First-principles data

tungsten titanium sulfide WTiS4 [Imma], at 5 GPa by r²SCAN → a-axis length 6.525 angstrom, b 6.832 angstrom, c-axis lattice parameter 9.412 angstrom, D_calc 5.698 g/cm³, average nearest-neighbour interatomic distance 2.397 angstrom, shortest bond length from S to its first coordination sphere 2.394 angstrom
strontium hafnium tin oxide Sr2HfSnO6 [I4/m], (001) plane strained biaxially by -1% by GGA-PBEsol → a-axis length 5.641 angstrom, c-axis lattice parameter 8.271 angstrom, D_calc 7.172 g/cm³, average nearest-neighbour interatomic distance 2.155 angstrom, shortest bond length from O to its first coordination sphere 2.043 angstrom, maximum first-shell bond length around oxygen 2.073 angstrom
cadmium mercury zinc telluride CdHgZnTe3 [P3m1], +0.8% strain applied along the [11-20] axis by GGA-PBE → a-axis length 4.583 angstrom, c-axis lattice parameter 11.24 angstrom, D_calc 6.146 g/cm³, average nearest-neighbour interatomic distance 2.773 angstrom, shortest bond length from Te to its first coordination sphere 2.675 angstrom, maximum first-shell bond length around tellurium 2.866 angstrom
titanium tantalum niobium nitride TiTa2Nb2N5 [R3m] by GGA-PBE (remark: doubtful: the k-mesh, or the interpolation on it, may be too coarse) → a-axis length 3.084 angstrom, c-axis lattice parameter 38.49 angstrom
cubic perovskite BTO by GGA-PBE → a-axis length 4.020 angstrom, D_calc 5.959 g/cm³, average nearest-neighbour interatomic distance 2.177 angstrom, shortest bond length from Ba to its first coordination sphere 2.843 angstrom, maximum first-shell bond length around barium 2.843 angstrom; vs expt.: a = 3.98 Å (E2_1 (perovskite type), listed as cubic, diffraction), density 6 g/cm³ (cubic perovskite)
Cd3CoSe2S2 [Amm2], no spin by GGA-PBE → a-axis length 4.140 angstrom, b 8.407 angstrom, c-axis lattice parameter 11.41 angstrom, D_calc 5.171 g/cm³, average nearest-neighbour interatomic distance 2.418 angstrom
Mg2SiSe6S, sheet by GGA-PBE → a-axis length 6.773 angstrom, average nearest-neighbour interatomic distance 2.407 angstrom, geometric thickness (center to center of the outermost atoms) 3.596 angstrom
MoW3S2Se6 [P3m1], (0001) plane strained biaxially by +0.8% by PBE+D3(BJ) → a-axis length 3.273 angstrom, c-axis lattice parameter 25.14 angstrom, D_calc 8.438 g/cm³, average nearest-neighbour interatomic distance 2.498 angstrom, shortest bond length from Mo to its first coordination sphere 2.420 angstrom, maximum first-shell bond length around molybdenum 2.534 angstrom
ThCr2Si2-type Ru2BaAs2 [I4/mmm] by GGA-PBE → a-axis length 4.195 angstrom, c-axis lattice parameter 12.33 angstrom, D_calc 7.487 g/cm³, average nearest-neighbour interatomic distance 2.648 angstrom; vs expt.: a = 4.152, c = 12.25 Å (ThCr2Si2-type tetragonal, 300 K, powder XRD)
RuCo3Si4 [R3] by GGA-PBEsol → a-axis length 6.319 angstrom, c-axis lattice parameter 7.797 angstrom, D_calc 7.210 g/cm³, average nearest-neighbour interatomic distance 2.307 angstrom, shortest bond length from Ru to its first coordination sphere 2.365 angstrom, maximum first-shell bond length around ruthenium 2.787 angstrom
AlGa3SbPAs2 [Pm], (001) plane strained biaxially by +0.75% by GGA-PBEsol → a-axis length 5.750 angstrom, b 4.079 angstrom, c-axis lattice parameter 8.071 angstrom, D_calc 4.726 g/cm³, average nearest-neighbour interatomic distance 2.443 angstrom, shortest bond length from Al to its first coordination sphere 2.399 angstrom
LuOH [Fddd], at 9 GPa by GGA-PBE (remark: doubtful) → a-axis length 7.111 angstrom
Al3AsSb2 [Imm2], (001) plane strained biaxially by -3% by GGA-PBE → a-axis length 4.163 angstrom, b 12.48 angstrom, c-axis lattice parameter 6.224 angstrom, D_calc 4.102 g/cm³, average nearest-neighbour interatomic distance 2.535 angstrom, shortest bond length from Sb to its first coordination sphere 2.650 angstrom
Mo2Ti2ZrHfN6 [Pm], (001) plane strained biaxially by -1% by r²SCAN → a-axis length 5.363 angstrom, b 3.037 angstrom, c-axis lattice parameter 7.711 angstrom, D_calc 8.480 g/cm³, average nearest-neighbour interatomic distance 2.109 angstrom, shortest bond length from Zr to its first coordination sphere 2.179 angstrom
cobalt nickel boride Co5Ni5B2 [F-43m] by GGA-PBE → a-axis length 9.847 angstrom
beta-AuTi3 by r²SCAN → a-axis length 5.087 angstrom, D_calc 8.592 g/cm³, average nearest-neighbour interatomic distance 2.619 angstrom, shortest bond length from Ti to its first coordination sphere 2.543 angstrom, maximum first-shell bond length around titanium 3.115 angstrom; vs expt.: a = 5.097 Å (A15)